At the HISS level, Ba2CePuO6 (space group Fm-3m) shows a net moment of 0.40 μB per atom. At the rVV10 level, Cd2Sn2Se3Te (space group Amm2) shows an energy of formation of -0.31 eV per atom. According to PET-OMat-S+D3(BJ) (machine-learned potential), Hg2SO4 (space group P2/c) (-2.4% uniaxial strain along [010]) has a volume of 17.2 Å³ per atom. Measurements on unstrained Hg2SO4 (P2/c) find a volume of 16.59 Å³/atom (295 K, diffraction). At the PBEsol level, Pd3Ag2Bi (space group Cmmm) shows a volume of 16.8 Å³ per atom.